DFT results

Formula, Space group, experiment, Method, Result
VTc, Pm-3m, volume = 13.84 Å³/atom (diffraction), r²SCAN, volume 14 A^3/atom
ZrGeO4, I41/a, -, r²SCAN, calculated E_gap 4.6 eV
Fr4SnTe2Se, Cm, -, HSE, calculated min. direct gap 2.50 eV
Ca2VO4, Cmce, -, r²SCAN+U, volume 12 A^3/atom